Calculated properties

[GGA-PBE] Ta2VOs (Fm-3m), neutral Ta vacancy, 32-atom cell: mean radial shift ⟨Δr⟩ of the defect's first neighbours (negative if inward) = -0.033 Å, maximum atomic displacement in the host lattice = 0.106 Å
[GGA-PBEsol] Ga5AlN6 (P3m1, no. 156), substitutional oxygen impurity at the nitrogen site (site 6 of 6), 5.56% O substitution: calculated max. energy gap near E_F = 1.594 eV, calculated gap between the highest occupied and lowest unoccupied levels = 0.000 eV
[PBE+D3(BJ)] Ba3Sr3GaBiO2 (P-4m2, no. 115): calculated band gap E_g = 0.00 eV
[r²SCAN] CrB-type CaSi (001) surface, film thickness 5.8 Å: electron work function = 3.58 eV
[GGA-PBE] HgTe (F-43m), (110) surface, 9.4 Å film: surface energy γ = 0.11 J/m^2
[GGA-PBEsol] PdNiGe (001) surface (P4/nmm, no. 129), film thickness 12.4 Å: ⟨d_NN⟩ = 2.418 Å, geometric slab thickness excluding atomic radii = 10.30 Å, minimum interatomic distance = 2.355 Å
[PW91] GaSe (10-10) surface (P6_3/mmc, no. 194), film thickness 13.3 Å: surface energy γ = 0.31 J/m^2
[SevenNet-0 (machine-learned potential)] Cs4Sn3PbF12 (Im-3m, no. 229) (remark: doubtful: the cell and its end members may not have kept one structure): mixing energy relative to CsPbF3 and CsSnF3 in the Pm-3m structure = -1.897 meV per atom
[GGA-PBEsol] tetragonal PbVO3, neutral missing oxygen atom (1-fold site), supercell size: 30 atoms: mean radial shift ⟨Δr⟩ of the defect's first neighbours (negative if inward) = 0.296 Å, maximum atomic displacement in the host lattice = 0.296 Å
[GGA-PBEsol] zinc blende InP (110) surface, film thickness 12.6 Å: electron affinity χ = 4.24 eV; vs experiment: electron affinity = 4.4 eV ((110) face, derived from the photoelectric threshold)
[GGA-PBEsol] TiWC (P3m1, no. 156) (remark: doubtful: it includes the strain energy of another functional's geometry): formation energy = -0.53 eV atom⁻¹
[PET-OMat-S (machine-learned potential)] Cd4Se3Te (Pmm2, no. 25): maximum phonon frequency at Γ (simulation cell) = 173.5 cm^-1
[MACE-MPA-0 (machine-learned potential)] GaAl4Sb5 (11-20) surface (R3m, no. 160), film thickness 8.7 Å: surface energy γ = 0.50 J/m^2
[PET-OMat-S (machine-learned potential)] Ni3PtGeSi3 (Pm, no. 6): Hill-averaged shear modulus G_H = 60.36 GPa, modulus of elasticity (Hill average) = 160.5 GPa, maximum phonon frequency at Γ (simulation cell) = 405.6 cm^-1, mixing energy relative to Ni4GeSi3 and Pt4GeSi3 in the Pm structure = 1.474 meV per atom
[GGA-PBE] chalcopyrite MgSnP2, neutral missing tin atom, 32-atom cell, μ_i = μ_i(pure element): defect formation enthalpy ΔH_f = 5.09 eV
[GGA-PBE] HfS2, neutral missing hafnium atom in a sheet, supercell size: 36 atoms: vertical height h between the lowest and highest atoms = 3.978 Å, mean radial shift ⟨Δr⟩ of the defect's first neighbours (negative if inward) = -0.266 Å, maximum atomic displacement in the host lattice = 0.764 Å
[r²SCAN] TaNb3C4 (11-20) surface (R-3m, no. 166), film thickness 7.9 Å (remark: doubtful: it includes the strain energy of another functional's geometry): surface energy γ = 3.36 J/m^2
[GGA-PBEsol] low cristobalite (SiO2): lattice constant a = 5.046 Å, cell length c = 7.036 Å, D_calc = 2.227 g cm⁻³, ⟨d_NN⟩ = 1.620 Å, minimum interatomic distance = 1.620 Å; vs experiment: a = 4.97, c = 6.93 Å (low cristobalite), density = 2.3 g/cm³ (low cristobalite, 296 K)
[PBE0] SnPt3S4Se4 (P2/m, no. 10): calculated max. energy gap near E_F = 1.276 eV, calculated gap between the highest occupied and lowest unoccupied levels = 1.276 eV
[PBEsol+D3(BJ)-ATM] 1T-TiTe2 (P-3m1), sheet, 1 layer: formation energy = -0.51 eV atom⁻¹
[AM05] LaCd, film with its surfaces parallel to the (110) planes, ~11 Å thick: electron work function = 2.20 eV
[SevenNet-l3i5 (machine-learned potential)] Sb2Te3 (Pnma), neutral Sb vacancy (6-fold site), 40-atom cell, Sb-rich (remark: doubtful: it includes the strain energy of another functional's geometry): defect formation enthalpy ΔH_f = 0.78 eV
[HSE] BiSc2SbSe2Te4, 2D sheet (remark: doubtful: it includes the strain energy of another functional's geometry): ΔE_mix vs. isostructural 2D BiSb3Se2Te4 and 2D BiSc3Se2Te4 = -2.830 meV per atom
[GGA-PBE] IrRu3Rh6Ni2Al12 (Fmm2): formation energy = -0.91 eV atom⁻¹
[GGA-PBE] 4H-Cu, substitutional zinc atom (site 1 of 2), 25% Zn substitution: electronic DOS in a window of about ±0.4 eV centered on the Fermi energy = 0.286 states/eV per atom
[r²SCAN] ScInN2, (010) film, about 8 Å thick ({110} on the underlying cubic axes): electron affinity χ = 4.13 eV
[WC] MnP-type IrSi (remark: doubtful: it includes the strain energy of another functional's geometry): formation energy = -0.72 eV atom⁻¹; vs experiment: formation enthalpy = -133.89 kJ/mol
[PET-OMat-S (machine-learned potential)] W2GeSi3 (Amm2), neutral Ge vacancy, 36-atom cell, from the pure elements: defect formation enthalpy ΔH_f = 1.32 eV
[r²SCAN] LaZnSbS (P4/nmm, no. 129), substitutional strontium impurity at the lanthanum site, 1 of 8 replaced: substitution energy E_sub = 1.44 eV
[MS2] B2CTe (P3m1): electronic DOS in a window of about ±0.2 eV centered on the Fermi energy = 0.237 states/eV per atom, mean magnitude of the group velocity on the Fermi surface = 6.299 10⁵ m/s
[r²SCAN] Ir2P, film with its surfaces parallel to the (111) planes, ~10 Å thick: electron work function = 5.00 eV
[r²SCAN] Si2SnGeO8 (Cmm2), neutral O vacancy (next to 1 Ge, 1 Si and 1 Sn), 24-atom cell: mean radial shift ⟨Δr⟩ of the defect's first neighbours (negative if inward) = -0.086 Å, maximum atomic displacement in the host lattice = 0.395 Å